We ran GGA-PBEsol on SrSn4S5 (space group Immm) and found that its formation energy is -0.80 eV/atom.

When hexagonal Al4SiC4 (+0.75% isotropic strain within the (0001) plane) is calculated with HSE06, the volume is 11.3 Å³/atom. In experiments on unstrained Al4SiC4 (P63mc), the volume is 11.20 Å³/atom (298 K, diffraction).

When Zn6S3Se2Te (space group P3m1) is calculated with Stillinger-Weber (force field) (remark: without LO-TO splitting), the highest zone-center phonon is 449 cm-1.

We ran GGA-PBEsol on tetragonal K2PdCl4 (potassium chloropalladite) (space group No. 123) and found that its calculated band gap is 1.50 eV. When it is measured, the optical gap is 1.83 eV (single crystal, 8 K, optical absorption).

We ran evGW@r²SCAN on monoclinic Ba2SnPbO6 (space group No. 12) and found that its calculated band gap is 1.56 eV.

We ran r²SCAN+SOC on orthorhombic ZrMoSi (space group No. 69) and found that its volume is 16.4 Å³/atom.

We ran GGA-PBEsol on hexagonal Nb4ZnC2S (space group No. 187) (remark: without LO-TO splitting) and found that its highest zone-center phonon is 661 cm-1.

We ran SevenNet-l3i5 (machine-learned potential) on Sr2Ir3Ge (space group R-3m) and found that its lowest optical phonon at the zone centre (negative if imaginary) is 15.29 cm⁻¹.

We ran r²SCAN on tetragonal TaRu2Sb (space group No. 123) (in the HfRu2Sb lattice) and found that its calculated band gap is 0.00 eV.

When Li2CdI4 (space group I-42m) is calculated with B3LYP+SOC (remark: without LO-TO splitting), the highest zone-center phonon is 254 cm-1.

We ran vdW-DF3-opt2 on tetragonal NbAs (niobium monoarsenide) (space group No. 109) and found that its calculated band gap is 0.00 eV. When it is measured, the band gap is 0 eV (metallic, no gap).

When tetragonal Rb2Ba2BiSb (space group No. 115) is calculated with GGA-PBEsol, the calculated band gap is 0.76 eV.

We ran LDA on rhombohedral In5N3As2 (space group No. 160) and found that its density of states within about 0.2 eV of the Fermi level is 0.163 states/eV per atom.

We ran SG4 on tetragonal La3Zn2Sn (space group No. 123) and found that its formation energy is -0.45 eV/atom.

We ran r²SCAN on hexagonal In3VNi2Se6 (space group No. 189) and found that its density is 6.191 g/cm³, its mean distance to the nearest neighbour is 2.571 Å, its lattice constant a is 5.873 Å, its lattice constant c is 8.858 Å, its mean distance from V to its 6 nearest neighbours is 2.437 Å and its mean distance from Ni to its 6 nearest neighbours is 2.452 Å.

We ran HSEsol on tetragonal YZrIr2Al (space group No. 119) and found that its volume is 19.4 Å³/atom.

When trigonal CsYS2O8 (space group No. 164) is calculated with HSE06, the volume is 18.7 Å³/atom.

We ran BLYP on V2MoCr (space group Fm-3m) (-0.75% uniaxial strain along [110]) and found that its volume is 13.9 Å³/atom.

We ran PBEsol+D3(BJ) on rhombohedral Rb2CdSnBr6 (space group No. 146) (remark: doubtful: it includes the strain energy of another functional's geometry) and found that its formation energy is -1.45 eV/atom.

When orthorhombic FeCoB2 (space group No. 44) is calculated with GGA-PBEsol, the volume is 8.3 Å³/atom.

We ran r²SCAN on tetragonal LaAgAl6 (space group No. 123) (in the SrAgAl6 lattice) and found that its density of states within about 0.2 eV of the Fermi level is 0.299 states/eV per atom.

When rhombohedral Zn2TiGeO6 (space group No. 146) is calculated with BEEF-vdW, the hole mass (harmonic mean over directions) is 2.627 m_e, the shear modulus (Hill average) is 83.46 GPa, the Young's modulus (Hill average) is 215.3 GPa, the highest zone-centre vibration of the computed cell is 713.2 cm⁻¹, the energy of mixing from ZnTiO3 and ZnGeO3 in the R3c structure is -3.465 meV/atom and the Poisson's ratio (Hill average) is 0.290.

When CrAu3 (space group Pm-3m) is calculated with r²SCAN, the formation energy is -0.06 eV/atom.

We ran mBEEF on HfGe5N8 (space group F-43m) and found that its formation energy is -0.24 eV/atom.